Calculated properties

cubic elemental iron (Fe) (Fm-3m); PET-OMAD-S (machine-learned potential); longitudinal speed of sound in a polycrystal 7.743 km/s; transverse speed of sound in a polycrystal 4.584 km/s; elastic Debye temperature 705.0 K [observed: Fe (Im-3m): longitudinal speed of sound 5900 m/s (typical value); Fe (α, Im-3m): transverse speed of sound 3.24 km/s (298 K), Debye temperature 467 K (bulk)]
tetragonal RuRh2Pt (I4/mmm); HSE06; theoretical band gap 0.0 eV
BeCN2 (I-4m2), at 10 GPa; HSE06; change in volume -7.491 %
orthorhombic Lu2Sc2S4BrCl3 (Fmm2); r²SCAN+D3(BJ); volume 25 Å³/atom
L12 Pt3In (Pm-3m); HISS; density of states within about 0.2 eV of the Fermi level 0.558 states/eV per atom; mean Fermi velocity 5.193 10⁵ m/s
tetragonal CaZrCo2 (P4/mmm); vdW-DF-cx; theoretical band gap 0.0 eV
Cd5S2Se3 (R-3m); r²SCAN+SOC (remark: doubtful: it includes the strain energy of another functional's geometry); formation energy -0.7 eV/atom
hexagonal V4ZnC2Sb (P-6m2); PBEsol; formation energy -0.4 eV/atom
hexagonal-diamond Ge (P63/mmc), +2% uniaxial strain along [1-100], other dimensions held; PBEsol (remark: without LO-TO splitting); highest zone-center phonon 281 cm-1 [observed: unstrained Ge (4-layer polytype, P63/mmc): highest zone-centre phonon 299 cm⁻¹ (powder, Raman)]
cubic La2ZnSi (Fm-3m); r2SCAN; density 5.977 g/cm³; mean distance to the nearest neighbour 3.224 Å; lattice constant a 7.445 Å; mean distance from the Zn site to its 8 nearest neighbours 3.224 Å
cubic NaCaP (F-43m); r2SCAN (remark: doubtful); hole mass (harmonic mean over directions) 3.313 m_e
trigonal InAlWO6 (P-31c), (0001) plane strained biaxially by +2%; r²SCAN+D3(BJ)-ATM; volume 11 Å³/atom
orthorhombic HfNi5 (Cmmm); HSE06 (remark: without LO-TO splitting); highest zone-center phonon 259 cm-1
tetragonal Rb2CaMgBi2 (P-4m2); r2SCAN; density 4.602 g/cm³; mean distance to the nearest neighbour 3.381 Å; lattice constant a 5.195 Å; lattice constant c 8.735 Å; mean distance from the Bi site to its 4 nearest neighbours 3.130 Å
monoclinic Sn2TeSe4S2 (C2); r²SCAN+rVV10; formation energy -0.3 eV/atom
tetragonal AuAlS2 (I-42d); PBEsol+D3; volume 20 Å³/atom
ZrNbC2 (R3m); r2SCAN; volume 12 Å³/atom
trigonal Ga4P3As (P3m1), (11-20) plane strained biaxially by +0.5%; PBEsol+D3(BJ); energy relative to the unstrained cell 0.581 meV/atom; mean in-plane stress, positive in tension 0.902 GPa
hexagonal Ti3Co2Ag3 (P-62m); EAM (force field); lowest optical phonon at the zone centre (negative if imaginary) 58.00 cm⁻¹
tetragonal MoPt4 (I4/m); SCAN; density of states within about 0.2 eV of the Fermi level 0.929 states/eV per atom
Ta3NbMo2 (P4/mmm); HSE06; volume 17 Å³/atom
tetragonal Pb2ZnSnTe4 (P4mm); HSE06; volume 32 Å³/atom
orthorhombic VMnIrNi (Pmmm); PBEsol (remark: doubtful); magnetic moment 0.3 μB/atom
trigonal Ca2HgZn3O6 (P3m1); CAM-B3LYP; theoretical smallest direct gap 4.242 eV
MgHe2TiF6 (Fm-3m); LDA; volume 11 Å³/atom
tetragonal Hf4GaSi (I422); WC; density of states within about 0.2 eV of the Fermi level 0.727 states/eV per atom
monoclinic CuHg2GaTe2S2 (C2); LDA; volume 25 Å³/atom
trigonal InB3AsSb3 (P3m1); r²SCAN+SOC; volume 21 Å³/atom
rhombohedral Sc3Ga2Al2N7 (R-3m); HSE06; theoretical band gap 1.5 eV
tetragonal ZrTiCu (I4mm); HSE06; volume 17 Å³/atom
PMCA copper zinc tin sulphide; r²SCAN+SOC; energy relative to the I-4 structure 3.46 meV/atom
rhombohedral Sr3GeN3 (R-3); HSE06; formation energy -0.6 eV/atom